Calculated properties

GaSeF (P63mc) by r²SCAN -> harmonic mean of the directional hole effective masses 0.173 m0
KLaIn2Cl6 (R3) by r²SCAN -> frequency of the lowest Γ-point optical mode (negative values denote imaginary frequencies) 35.90 cm⁻¹
orthorhombic dialuminum triselenide (#33), pressure: 3 GPa by evGW0@PBEsol -> computed direct gap Eg,dir 1.693 eV [measured: Al2Se3 (defect wurtzite, P63mc) at ambient pressure: band gap = 3.1 eV (300 K)]
monoclinic Au₆ScZn (#8) by r²SCAN (remark: doubtful: it includes the strain energy of another functional's geometry) -> energy difference ΔE with respect to the P4/mmm ordered configuration 0.140 meV/atom
tetragonal Al₂FePd (#123) by PBEsol -> frequency of the lowest Γ-point optical mode (negative values denote imaginary frequencies) 147.3 cm⁻¹
orthorhombic Ag₃AuIn₈ (#72) by BEEF-vdW -> average DOS within approximately ±0.4 eV of the Fermi level 0.367 states/eV per atom
trigonal NPbScTi (#164) by r²SCAN -> average DOS within approximately ±0.2 eV of the Fermi level 0.446 states/eV per atom, G_VRH 72.25 GPa, Young's modulus (Voigt–Reuss–Hill average) 180.4 GPa, elastic stiffness coefficient c11 238.2 GPa, elastic stiffness coefficient c12 87.20 GPa, elastic stiffness coefficient c13 52.01 GPa
orthorhombic Cd₂S₃SeZn₂ (#25) by TASK -> computed electronic band gap 2.70 eV
TiAlPt10P2 (I4/mmm) by N12-SX -> average DOS within approximately ±0.4 eV of the Fermi level 0.306 states/eV per atom
monoclinic GePd₂Pt₂Si₃ (#6) by LDA -> E_form -0.64 eV atom⁻¹
orthorhombic As₃B₂In₂Sb (#42) by PET-OMat-S (machine-learned potential) (remark: doubtful: it relaxed to a cell whose proportions differ from the given one's by over 8%) -> mean atomic volume 22.0 Å³/atom
trigonal Al₆CoCu₂Ir (#156), [0001]–[11̄00] shear strain: +6.75% by mBEEF -> average DOS within approximately ±0.2 eV of the Fermi level 0.255 states/eV per atom
monoclinic C₆Ta₅V (#12) by LDA (remark: doubtful: it includes the strain energy of another functional's geometry) -> E_form -0.68 eV atom⁻¹
La4AgS7 (C2/m), -1.2% biaxial strain in the (010) plane by HSE06 (remark: doubtful: a missing or small moment may come from starting with too little spin, or none) -> average DOS within approximately ±0.4 eV of the Fermi level 0.034 states/eV per atom
rhombohedral AsBrFe₂ (#160) by SCAN (remark: not the ground state) -> net spin moment 1.30 Bohr magnetons per atom
monoclinic Bi₂CuFS₃ (#11) by PBEsol -> unit-cell parameter a 7.330 Å, lattice parameter b 3.890 Å, lattice constant c 10.03 Å, calculated density 7.234 g/cm^3, mean NN distance 2.446 Å, angle between the a and c axes of the conventional cell 106.7 degrees
cubic AlCoMnPt (#216), biaxially strained by +1% in the (110) plane by SevenNet-l3i5 (machine-learned potential) -> energy difference ΔE with respect to the unstrained lattice 1.608 meV/atom, mean in-plane stress (negative in compression) 1.831 GPa
rhombohedral Fe₉Hf₂Sc (#166), -1.5% [0001] uniaxial strain by PBEsol -> average DOS within approximately ±0.4 eV of the Fermi level 1.067 states/eV per atom, near-EF spin polarization -8.53 %, max. atomic spin moment ms 1.766 μ_B, energy difference ΔE with respect to the unstrained lattice 2.346 meV/atom, σ (uniaxial, tension positive) -3.610 GPa
rhombohedral CaGe₃Ni₃O₁₂Si (#148) by PET-OMat-S (machine-learned potential) -> elastic stiffness coefficient c44 113.2 GPa, isotropic Poisson ratio (VRH) 0.262, longitudinal wave speed cL in a polycrystal 7.895 km s⁻¹, transverse sound velocity vt of the polycrystalline aggregate 4.483 km s⁻¹, elastic-constant Debye temperature TD 699.2 K
rhombohedral nickel ditelluride (#166) by LDA -> mean atomic volume 24.5 Å³/atom [measured: NiTe2 (P-3m1): volume = 22.94 Å³/atom (diffraction)]
monoclinic Ba₃Ge₃Pb₂SbSr₃ (#5), biaxially strained by +2% in the (010) plane by r2SCAN+SOC -> average DOS within approximately ±0.4 eV of the Fermi level 0.509 states/eV per atom
tetragonal F₄In₂Pb (#139) by rev-vdW-DF2 -> E_form -2.08 eV atom⁻¹
PbZnS2 (P4/mmm) by PBEsol+D3(BJ) -> average DOS within approximately ±0.2 eV of the Fermi level 0.192 states/eV per atom, mean Fermi speed 7.385 10⁵ m/s
Ta2RhAuCo2Cd2 (P-4m2), +3% biaxial strain in the (110) plane by PET-OMat-S (machine-learned potential) -> energy difference ΔE with respect to the unstrained lattice 22.12 meV/atom, mean in-plane stress (negative in compression) 7.239 GPa
C12F8N4S2 (C2/m), at 4.5 GPa by r²SCAN (remark: doubtful: the k-mesh, or the interpolation on it, may be too coarse) -> computed electronic band gap 0.00 eV
trigonal Ir₂PbS₆ (#162) by SevenNet-l3i5 (machine-learned potential) -> elastic stiffness coefficient c44 15.09 GPa, isotropic Poisson ratio (VRH) 0.407, longitudinal wave speed cL in a polycrystal 3.183 km s⁻¹, transverse sound velocity vt of the polycrystalline aggregate 1.263 km s⁻¹, elastic-constant Debye temperature TD 152.9 K
cubic CLiMn₃ (#221) by PBEsol -> calculated density 5.584 g/cm^3, mean NN distance 2.055 Å, unit-cell parameter a 3.795 Å, avg. NN distance at the Mn site (2 neighbors) 1.897 Å
hcp copper, biaxially strained by +3% in the (0001) plane by r²SCAN -> strain component in the direction normal to (0001) -2.123 %
monoclinic Ag₂CoY₈ (#12) by PBEsol -> mean atomic volume 25.5 Å³/atom
cubic indium metal (#229) by LDA -> average DOS within approximately ±0.2 eV of the Fermi level 0.447 states/eV per atom, mean Fermi speed 15.40 10⁵ m/s
monoclinic HfPt₂S₈Sn (#12), C2/m configuration, 33% heteroatomic pairs by LAK (remark: doubtful: it includes the strain energy of another functional's geometry) -> E_rel (reference: C2/m ordering, 67% unlike pairs) -30.27 meV/atom
tetragonal CoTa₂Zn (#123) by PET-OMat-S (machine-learned potential) -> G_VRH 54.53 GPa, Young's modulus (Voigt–Reuss–Hill average) 147.2 GPa, elastic stiffness coefficient c11 216.1 GPa, elastic stiffness coefficient c12 120.0 GPa, elastic stiffness coefficient c13 144.9 GPa, elastic stiffness coefficient c33 227.1 GPa